We ran PBEsol on a 2D sheet of In6TeSe3S2 (remark: doubtful) and found that its valence band maximum below the vacuum level is 6.13 eV.
When the (11-20) surface of Mg2CdZnO4 [P3m1] (8.4 Å film) is calculated with PBE, the valence band maximum below the vacuum level is 5.61 eV.
We ran PW91 on the (100) surface plane of CsRbSe [P4/nmm] (thickness t = 5.7 Å) and found that its valence band maximum below the vacuum level is 2.48 eV.
We ran PBEsol on the (110) surface plane of MgLiBi [F-43m] (thickness t = 4.6 Å) (remark: doubtful: the cells may differ in a second way, such as a distortion that only some of them made, so their differences needn't come from the stated change) and found that its valence band maximum below the vacuum level is 4.28 eV.
When the (11-20) surface of wurtzite AlP [P63mc] (5.8 Å film) is calculated with PBE0@PBE, the valence band maximum below the vacuum level is 6.62 eV.
We ran PBEsol on the (010) surface plane of GaAl2P2As [Imm2] (thickness t = 5.9 Å) and found that its valence band maximum below the vacuum level is 5.30 eV.
When the (100) surface plane of Rb2S3 [Cmc21] (thickness t = 3.7 Å) is calculated with HSE06@PBE, the valence band maximum below the vacuum level is 5.24 eV.
When the (001) surface plane of scheelite-type ZrGeO4 (thickness t = 10.7 Å) is calculated with optB88-vdW, the valence band maximum below the vacuum level is 7.57 eV.
When the (100) surface plane of In3GaTe2Se2 [C2] (thickness t = 8.1 Å) is calculated with HSE06 (remark: doubtful: the cells may differ in a second way, such as a distortion that only some of them made, so their differences needn't come from the stated change), the valence band maximum below the vacuum level is 5.29 eV.
As measured, TiO2 (P42/mnm) has an ionisation energy of 8.2 eV ((110) face). When the (100) surface of rutile TiO2 [P42/mnm] (11.5 Å film) is calculated with r2SCAN, the valence band maximum below the vacuum level is 8.02 eV.
When the (11-20) surface plane of trigonal LiNbO3 (thickness t = 10.3 Å) is calculated with vdW-DF-cx, the valence band maximum below the vacuum level is 7.04 eV.
We ran HSE06@PBE on a 2D sheet of WMo2S3Se3 [Cm] (1L) (remark: doubtful) and found that its valence band maximum below the vacuum level is 5.76 eV.
When the (100) surface plane of SnGeSi [C2/m] (d_slab = 18.6 Å, hydrogen termination) is calculated with HSEsol, the valence band maximum below the vacuum level is 4.75 eV.
We ran PBE0@PBE on a 2D sheet of ordered In0.5Ga0.5Se [R3m] (4L) (remark: doubtful) and found that its valence band maximum below the vacuum level is 5.62 eV.
We ran PBE on the (100) surface plane of Pb2Si3C5 [C2] (thickness t = 7.5 Å) and found that its valence band maximum below the vacuum level is 3.69 eV.
In experiments on SnSe (orthorhombic (GeS-type, Pnma)), the ionisation energy is 4.92 eV ((100) face, XPS secondary cut-off). When a sheet of α-SnSe [Pnma] (3 layers) is calculated with LDA, the valence band maximum below the vacuum level is 4.60 eV.